DFT results

When In3Ga3P4As2 (P3m1) is calculated with r2SCAN, the CBM effective mass is 0.19 mₑ.

When Nb (Fddd) is calculated with r2SCAN (remark: without LO-TO splitting), the highest phonon wavenumber at q = 0 (without LO–TO splitting) is 225 cm-1.

When unstrained AgAlO2 (P63/mmc) is measured, the volume is 11.09 Å³/atom (diffraction). When delafossite AgAlO2 (R-3m) (-0.5% biaxial strain in the (0001) plane) is calculated with LDA, the volume is 10.5 A^3/atom.

In experiments on unstrained ZnS (16-layer polytype, P63mc), the volume is 19.78 Å³/atom (diffraction). We ran r2SCAN on ZnS (P3m1) (biaxially strained by +1.6% in the (0001) plane) and found that its volume is 20.0 A^3/atom.

We ran r2SCAN on CaNiZn4 (P-6m2) and found that its resistivity ρ at 300 K is 17.3 uOhm cm.

When CuHg2GaS4 (I-4) is calculated with PET-OMat-S (machine-learned potential), the bulk elastic modulus is 60 GPa.

When rutile SnO2 (P42/mnm) (biaxially strained by -3.6% in the (100) plane) is calculated with PBEsol, the wavenumber of the lowest-lying optical phonon at the Brillouin zone centre (negative if imaginary) is 125.2 cm-1.

We ran PBEsol on TiTaAlC (P-6m2) and found that its phonon contribution to the basal-plane electrical resistivity at 300 K is 16.92 uOhm cm, its phonon-induced electrical resistivity in the c direction at 300 K is 32.24 uOhm cm, its EPC constant λ is 0.195 and its electron MFP at 300 K is 10.56 nm.

When scheelite LuNbO4 (I41/a) (+0.5% biaxial strain in the (001) plane) is calculated with HSE06, the computed band gap is 5.33 eV.

We ran AM05 on CoPdCu2In (P3m1) (remark: not the ground state) and found that its net spin moment is 0.30 μB/atom.

When Ru3RhSn8 (P422) is calculated with HSE06, the computed band gap is 0.00 eV.

Measurements on Zn2SnO4 (Fd-3m) find a highest zone-centre phonon of 667 cm⁻¹ (inverse spinel, ceramic, 300 K, Raman spectroscopy). When spinel Zn2SnO4 (Fd-3m) is calculated with AM05 (remark: without LO-TO splitting), the highest phonon wavenumber at q = 0 (without LO–TO splitting) is 671 cm-1.

We ran HSE06 on Sn2ZrF8 (C2/m) and found that its computed band gap is 4.96 eV.

When CdBeZn2S4 (P3m1) (on the lattice of MgBeZn2S4) is calculated with LC-ωPBE, the computed band gap is 8.20 eV.

When Y2ZrScP2 (Immm) is calculated with r2SCAN, the a is 4.020 angstrom, the unit-cell edge length b is 4.043 angstrom, the cell length c is 15.40 angstrom, the calculated density is 4.989 g/cc, the average nearest-neighbor distance ⟨dNN⟩ is 2.870 angstrom and the shortest center-to-vertex distance in the Sc coordination polyhedron is 2.838 angstrom.

We ran PET-OMAD-S (machine-learned potential) on ScInN2 (Pmmn) and found that its bulk elastic modulus is 177 GPa.

We ran r2SCAN on PtNiIrAl3 (P4mm) and found that its density of states within about 0.4 eV of the Fermi energy is 0.314 states/eV per atom and its Γ-point frequency of the computational cell's topmost phonon branch is 404.1 cm-1.

We ran HSE06 on ZrRuNiMg (F-43m) and found that its volume is 15.4 A^3/atom.

We ran GAM on delta-AuSn (+1% uniaxial deformation along [0001], cell otherwise fixed) and found that its density of states within about 0.2 eV of the Fermi energy is 0.389 states/eV per atom, its average Fermi velocity is 10.62 10⁵ m/s, its strain energy Es is 0.588 meV per atom and its uniaxial stress (tension positive) is 0.786 GPa.

We ran PBEsol on HfNiSi (I4/mmm) and found that its wavenumber of the lowest-lying optical phonon at the Brillouin zone centre (negative if imaginary) is 114.2 cm-1, its phonon contribution to the basal-plane electrical resistivity at 300 K is 28.08 uOhm cm, its phonon-induced electrical resistivity in the c direction at 300 K is 11.62 uOhm cm and its electron MFP at 300 K is 7.125 nm.

We ran HSE06+BSE on Sr3BaS4 (Pm-3m) and found that its RI at 589 nm (incl. excitons) is 2.380.

When MgHgZnS3 (Cm) is calculated with HSE06, the computed smallest valence-to-conduction band gap at the same k-point is 2.385 eV.

We ran PBEsol on Mo8NbW (P-1) and found that its density of states within about 0.2 eV of the Fermi energy is 0.541 states/eV per atom, its GH is 123.5 GPa, its Hill-averaged Young's modulus is 322.4 GPa, its VRH Poisson's ratio is 0.305, its polycrystalline longitudinal sound velocity is 6.282 km/s and its transverse sound velocity vt of the polycrystalline aggregate is 3.329 km/s.

We ran HSE06 on Al8As7N (F-43m) (remark: doubtful: it includes the strain energy of another functional's geometry) and found that its mixing energy relative to AlAs and AlN in the F-43m structure is 164.4 meV per atom.